According to WC, Ni4N in Pm-3m (+2.4% biaxial strain in the (001) plane) has an electronic DOS in a window of about ±0.2 eV centered on the Fermi energy of 1.712 states/eV per atom, a spin polarization ratio near the Fermi energy of -48.22 %, a maximum local spin moment of 0.669 μ_B, an energy difference ΔE with respect to the unstrained lattice of 15.22 meV atom⁻¹ and a direction-averaged in-plane stress σ_ip (positive for tension) of 9.251 GPa.
At the vdW-DF level, Ba3SrTa2S9 in P-3m1, No. 164 shows a m_h* (harmonic average over directions) of 0.829 m_0.
At the DFT-r2SCAN level, LaZrTaO6 in P4_2nm, No. 102 shows a m_h* (harmonic average over directions) of 4.189 m_0.
At the rVV10 level, ZrVSe3Te in P3m1, No. 156 shows an incompressibility of 34 GPa.
At the DFT (LDA) level, AgNi3Al4 in Cmmm shows a volume per atom of 12 Å^3/atom.
At the PET-OMat-S (machine-learned potential) level, Ba3La3AlGa2Si3 in C2, No. 5 shows a G_VRH of 12.92 GPa, an E_VRH of 34.09 GPa, a ν_H of 0.319, a polycrystalline P-wave velocity of 3.147 km s⁻¹, a speed of sound (shear waves, polycrystal) of 1.624 km s⁻¹ and a Debye characteristic temperature from elastic data of 173.3 K.
At the DFT-HSE06 level, Al2B5N6P in R3m, No. 160 (+3% isotropic strain within the (0001) plane) shows a volume per atom of 8 Å^3/atom.
According to vdW-DF3-opt2, ε-InSe has a volume per atom of 30 Å^3/atom.
As measured, unstrained K2S (Fm-3m) has a volume of 33.65 Å³/atom (diffraction). At the WC level, K2S in Fm-3m, No. 225 (ε_[111] = +1%, uniaxial) shows a volume per atom of 33 Å^3/atom.
At the DFT-HSE06 level, Y4HfZr3Sb4 in C2/m, No. 12 shows an electronic DOS in a window of about ±0.4 eV centered on the Fermi energy of 0.770 states/eV per atom and a mixing energy relative to YZrSb and YHfSb in the I4/mmm structure of -1.797 meV atom⁻¹.
At the optB86b-vdW level, HfZrTiTe3S3 in P1, No. 1 (remark: doubtful: it includes the strain energy of another functional's geometry) shows a mixing energy relative to HfZrTiS6 and HfZrTiTe6 in the R3 structure of 14.51 meV atom⁻¹.
According to DFT-HSE06, NbCoCu4 in F-43m, No. 216 has a volume per atom of 12 Å^3/atom.
At the r2SCAN+SOC level, V3Ta2WC6 in P4mm shows a volume per atom of 10 Å^3/atom.
According to DFT-r2SCAN, Cs2Li3At5 in C2/m, No. 12 (+1.2% isotropic strain within the (100) plane) has a volume per atom of 43 Å^3/atom.
At the DFT-r2SCAN level, LiBaScAs2 in I-4m2, No. 119 (in the LiBaScP2 lattice) shows a theoretical direct gap E_g,dir of 1.128 eV.
At the PET-OMat-S (machine-learned potential) level, Ta2WVC2 in Pm, No. 6 shows an E_form of -0.5 eV/atom.